Calculations on CaHo3Ni4B16 (I-4m2) with PBEsol yield a volume of 10 Å³/atom.
With r2SCAN, we obtain for Ni2 P7 Si5 (Imm2) a volume of 17 Å³/atom.
With r2SCAN, we obtain for In2O2(CN2) (P-3m1) a volume of 12 Å³/atom.
With r2SCAN, we obtain for B4 Ga1 Ta3 (Pmmm) a volume of 11 Å³/atom.
With r2SCAN, we obtain for Au1 Rh1 Sr2 (Fm-3m) a volume of 25 Å³/atom.
With r2SCAN, we obtain for Ge3 Ni1 Sr1 (I4mm) a volume of 19 Å³/atom.
With HSE06, we obtain for Cs1 O6 Te1 V1 (C2) a volume of 14 Å³/atom.
With r2SCAN, we obtain for N6 Pa3 Sc1 (R-3) a volume of 15 Å³/atom.
Calculations on Ga4 Ge1 S4 (I-4) with r2SCAN+rVV10 yield a volume of 22 Å³/atom.
Calculations on CaPaP2 (I41/amd) with r2SCAN yield a volume of 23 Å³/atom.
Calculations on Cs2 Hf1 O4 Sr1 (C2221) with r2SCAN yield a volume of 25 Å³/atom.
Calculations on SmOBr (P4/nmm) with r2SCAN+rVV10 yield a volume of 20 Å³/atom. Measurements on it find a volume of 20.50 Å³/atom (diffraction).
Calculations on Cu2 Mn1 P2 (P-4m2) with r2SCAN yield a volume of 16 Å³/atom.
With PBE, we obtain for Ti2Ir2AlB2 (Cmmm) a volume of 12 Å³/atom.
Calculations on H1 I2 Rb1 (C2/m) with r2SCAN+rVV10 yield a volume of 35 Å³/atom.
With r2SCAN+rVV10, we obtain for I4 O3 Tl2 (Cm) (spin-paired calculation) a volume of 29 Å³/atom.
With r2SCAN+D4, we obtain for Bi2 Po1 Te2 (R-3m) a volume of 36 Å³/atom.
Calculations on La7 Sb5 Sn2 (I4/mmm) with r2SCAN+rVV10 yield a volume of 35 Å³/atom.
Calculations on Cl1 In1 Pb3 Se3 (R3m) with r2SCAN+rVV10 yield a volume of 30 Å³/atom.
Calculations on B1 Ba1 O4 Sc1 (P-6) with r2SCAN yield a volume of 14 Å³/atom.
Calculations on H2 In1 Ti7 (P-6m2) with PBEsol yield a volume of 14 Å³/atom.
With r2SCAN+D4, we obtain for P-AuBr a volume of 28 Å³/atom. Experiment gives it a volume of 28.02 Å³/atom (diffraction).
Calculations on B1 O4 Ta1 (I41/amd) with HSE06 yield a volume of 9 Å³/atom. In the lab, it shows a volume of 8.82 Å³/atom (diffraction).
Calculations on H3 Ni1 Y1 (Pm-3m) with r2SCAN yield a volume of 9 Å³/atom.